Simulation summary

## tetragonal NiPtW6 (space group P4/mmm), iron incorporated on the nickel sublattice (Fe_{Ni}), 1 in 4
DFT (r2SCAN) results
length of lattice vector a: 3.952 Å
unit-cell edge length c: 7.759 Å
mean dopant-site bond length (CN = 12): 2.764 Å
ΔV_atom/V_atom: 0.378 %

## monoclinic Mg5P8 (space group C2/m)
DFT (r2SCAN) results
length of lattice vector a: 6.419 Å
b-axis length: 11.11 Å
unit-cell edge length c: 7.027 Å

## monoclinic TaSr2N3 (space group C2/c)
hybrid DFT (HSE06) results
length of lattice vector a: 6.020 Å
b-axis length: 11.27 Å
unit-cell edge length c: 12.59 Å
mass per unit volume: 6.197 g cm⁻³
average nearest-neighbor distance: 2.143 Å
lattice angle β of the conventional cell: 92.15 °
experiment: a = 5.984, b = 11.283, c = 12.581 Å (powder, diffraction, on the paper's own axes)

## cubic AlGaYLa (space group F-43m)
DFT (r2SCAN) results
length of lattice vector a: 7.380 Å

## tetragonal ZnRhMg (space group I4mm), tin incorporated on the zinc sublattice (Sn_{Zn}), 1 in 9
DFT (r2SCAN) results
length of lattice vector a: 3.128 Å
unit-cell edge length c: 9.367 Å
mean dopant-site bond length (CN = 14): 2.907 Å
ΔV_atom/V_atom: 2.511 %

## orthorhombic ordered Mg0.5Hg0.5S (space group Pmc21)
hybrid DFT (HSE06) results
length of lattice vector a: 4.117 Å
b-axis length: 7.060 Å
unit-cell edge length c: 6.680 Å
mass per unit volume: 4.943 g cm⁻³
average nearest-neighbor distance: 2.479 Å
smallest interatomic separation: 2.450 Å

## AlNbO4 (space group F-43m), P substituting for O, 1 in 16
DFT (r2SCAN) results
length of lattice vector a: 8.144 Å
mean dopant-site bond length (CN = 2): 2.407 Å
ΔV_atom/V_atom: -4.639 %

## tetragonal PdCaF4 (space group I4/mcm), scandium incorporated on the calcium sublattice (Sc_{Ca}), 1 in 4
DFT (r2SCAN) results
length of lattice vector a: 5.420 Å
unit-cell edge length c: 10.68 Å
mean dopant-site bond length (CN = 8): 2.156 Å
ΔV_atom/V_atom: -2.503 %